At the GGA-PBE level, scandium gallium aluminum nitride (ScGa$_{2}$Al$_{3}$N$_{6}$) [Cm, monoclinic] shows an atomic volume of 11.6 Å^3/atom.
At the MACE-MPA-0+D3(BJ) (machine-learned potential) level, indium gallium sulfide (InGaS$_{2}$) [R3m, rhombohedral] shows an atomic volume of 24.2 Å^3/atom.
According to GFN1-xTB (tight binding), aluminum indium nitride (AlIn$_{5}$N$_{6}$) [P31m, trigonal] has an atomic volume of 16.5 Å^3/atom.
At the PET-OMat-S (machine-learned potential) level, cadmium zinc oxide (CdZn$_{3}$O$_{4}$) [P3m1, trigonal] shows an atomic volume of 13.5 Å^3/atom.
According to SevenNet-l3i5 (machine-learned potential), zinc sulphide [P6$_{3}$/mmc, hexagonal] has an atomic volume of 16.8 Å^3/atom. In the lab, ZnS (4-layer polytype, P63mc) shows a volume of 19.81 Å³/atom (diffraction).
According to SevenNet-0 (machine-learned potential), Cu$_{2}$Mg$_{2}$CO [R3m, rhombohedral] has an atomic volume of 11.8 Å^3/atom.
At the rev-vdW-DF2 level, gold thallium oxide (AuTlO$_{2}$) [P4mm, tetragonal] shows an atomic volume of 15.5 Å^3/atom.
According to GGA-PBEsol, SnSiGe$_{2}$ [Pmm2, orthorhombic] (-1% biaxial strain in the (010) plane) has an atomic volume of 24.5 Å^3/atom.
According to PBE+U, copper gallium sulfide [P6$_{3}$/mmc, hexagonal] has an atomic volume of 20.1 Å^3/atom. In experiments on CuGaS2 (I-42d), the volume is 18.72 Å³/atom (diffraction).
At the PET-OMAD-S (machine-learned potential) level, barium strontium titanium oxide (Ba$_{2}$SrTi$_{3}$O$_{9}$) [P4mm, tetragonal] (+1.2% biaxial strain in the (001) plane) shows an atomic volume of 12.5 Å^3/atom.
According to GGA-PBE, molybdenum oxide (Mo$_{4}$O$_{5}$) [I4/m, tetragonal] (remark: doubtful: the cell's symmetry or starting geometry may have kept it from a lower structure) has an atomic volume of 11.1 Å^3/atom.
According to PET-OMAD-S (machine-learned potential), CdZnW2O8 [P2] has an atomic volume of 11.8 Å^3/atom.
According to optB88-vdW, calcium zinc nitride (Ca$_{2}$ZnN$_{2}$) [I4/mmm, tetragonal] (-1.2% uniaxial strain along [110]) has an atomic volume of 15.8 Å^3/atom. When unstrained Ca2ZnN2 (I4/mmm) is measured, the volume is 16.26 Å³/atom (diffraction).
At the GGA-PBEsol level, CdHgTe2 [P-4m2] (-2% uniaxial strain along [100]) shows an atomic volume of 34.2 Å^3/atom.
According to MACE-MPA-0 (machine-learned potential), beta′-TiNi$_{2}$Al has an atomic volume of 12.7 Å^3/atom.
According to PET-OMAD-S (machine-learned potential), Hf3ZrO8 [Pmmm] has an atomic volume of 10.6 Å^3/atom.
According to LDA, CuAu-ordered AlGaN$_{2}$ [P$\bar{4}$m2, tetragonal] (+1% biaxial strain in the (001) plane) has an atomic volume of 11.0 Å^3/atom.
At the SevenNet-0 (machine-learned potential) level, B2 cobalt aluminide (at 5 GPa) shows an atomic volume of 11.3 Å^3/atom.
According to GGA-PBE, zirconium nitride fluoride [F$\bar{4}$3m, cubic] has an atomic volume of 11.8 Å^3/atom.
According to TPSS, HfZrN$_{2}$F$_{2}$ [P$\bar{4}$m2, tetragonal] has an atomic volume of 11.5 Å^3/atom.
According to GGA-PBEsol, TiBi2AlO6 [R-3] (-1.2% biaxial strain in the (0001) plane) has an atomic volume of 11.3 Å^3/atom.
According to Stillinger-Weber (force field), wurtzite gallium nitride (at 12 GPa) has an atomic volume of 10.9 Å^3/atom. Measurements on GaN (P63mc) at ambient pressure find a volume of 11.52 Å³/atom (diffraction).
According to GGA-PBEsol, indium aluminum nitride (InAlN$_{2}$) [P3m1, trigonal] (at 3 GPa) has an atomic volume of 12.7 Å^3/atom.
At the MACE-MPA-0 (machine-learned potential) level, magnesium titanate [P4mm, tetragonal] shows an atomic volume of 13.1 Å^3/atom. As measured, MgTiO3 (R-3) has a volume of 10.26 Å³/atom (diffraction).
According to GGA-PBE, Hf3TiO8 [P2/m] has an atomic volume of 12.3 Å^3/atom.
According to MACE-MPA-0 (machine-learned potential), zirconium tantalum silicide (Zr$_{3}$Ta$_{2}$Si$_{3}$) [P6$_{3}$/mcm, hexagonal] has an atomic volume of 17.8 Å^3/atom.
According to GGA-PBEsol, indium gallium nitride (InGa$_{2}$N$_{3}$) [Cmc2$_{1}$, orthorhombic] (-1.5% uniaxial strain along [100]) has an atomic volume of 12.5 Å^3/atom.
At the r²SCAN level, Hf$_{3}$SiO$_{8}$ [Cmmm, orthorhombic] (Pmmn order) shows an atomic volume of 11.2 Å^3/atom.
According to GGA-PBEsol, VGe$_{2}$Sb [R3m, rhombohedral] (+1.2% biaxial strain in the (0001) plane) has an atomic volume of 19.5 Å^3/atom.
At the rigid-ion Morse (force field) level, α-LiAlO2 [R-3m] (+0.5% biaxial strain in the (0001) plane) shows an atomic volume of 8.0 Å^3/atom. In the lab, unstrained LiAlO2 (P41212) shows a volume of 10.52 Å³/atom (diffraction).
At the GGA-PBEsol level, TaWCN [Cm, monoclinic] (+1.5% uniaxial strain along [010]) shows an atomic volume of 10.6 Å^3/atom.
At the PET-OMat-S (machine-learned potential) level, MgCdB$_{2}$C$_{2}$ [Pmm2, orthorhombic] (remark: doubtful: it relaxed to a cell whose proportions differ from the given one's by over 8%) shows an atomic volume of 12.2 Å^3/atom.